First-principles data

scandium ruthenium phosphide (Sc2Ru12P7) (P-6, no. 174), substitutional chlorine on the phosphorus site (ClP) (7-fold site), 1 in every 14 substituted / BLYP / mean density of states in a window of roughly ±0.4 eV centred on EF 0.451 states/eV per atom
Zr-Pd-Cu-Al compound Zr3PdCu2Al3 (P31m, no. 157), neutral copper-on-aluminum antisite defect (CuAl), simulation box of 27 atoms / optB88-vdW / mean density of states in a window of roughly ±0.4 eV centred on EF 0.688 states/eV per atom
strontium rhodium boride (SrRh2B2) (Fddd, no. 70) / DFT-PBEsol / volume per atom 14.8 Å3/atom; vs experiment: volume 15.02 Å³/atom (diffraction)
lanthanum iron silicide (LaFe2Si), (11-20) slab, about 8 Å thick, orientation given in the ordered crystal's axes, with nickel in place of the outermost iron / HSE12s / computed energy gap 0.00 eV
MoGe2 (P6222), (0001) surface, 11.2 Å film / DFT-HSE06 / computed energy gap 0.00 eV; vs experiment: bulk MoGe2 (phase not stated): band gap 0 eV (metallic, no gap)
InAl5N3As3 (Cm, no. 8) / DFT-r2SCAN / unit-cell parameter a 13.32 angstrom / length of lattice vector b 3.628 angstrom / lattice parameter c 8.568 angstrom
sodium magnesium copper fluoride (NaMgCuF6) (P312, no. 149), (11-20)-oriented surface, film 7.7 angstroms in thickness / SevenNet-l3i5 (machine-learned potential) / E_surf 0.48 J m-2
BiSeBr (bismuth selenide bromide), substitutional arsenic on the selenium site (AsSe) in a sheet, 1 in every 12 substituted / DFT-r2SCAN (remark: doubtful) / IP 6.24 eV